Na3As-type Li₃P (+1% biaxial strain in the (0001) plane) was studied in PBEsol+D3, where its cell volume per atom equals 14.3 A^3/atom. Measurements on unstrained Li3P (P63/mmc) find a volume of 14.63 Å³/atom (167 K, diffraction).